DFT results

Measurements on NbN (Fm-3m) find a volume of 10.50 Å³/atom (diffraction). When delta-NbN is calculated with r2SCAN meta-GGA, the volume is 11 Å³ per atom.
As measured, LiTaO3 (R3c) has a volume of 10.57 Å³/atom (293 K, diffraction). When ferroelectric LiTaO3 is calculated with GGA-PBEsol, the volume is 10 Å³ per atom.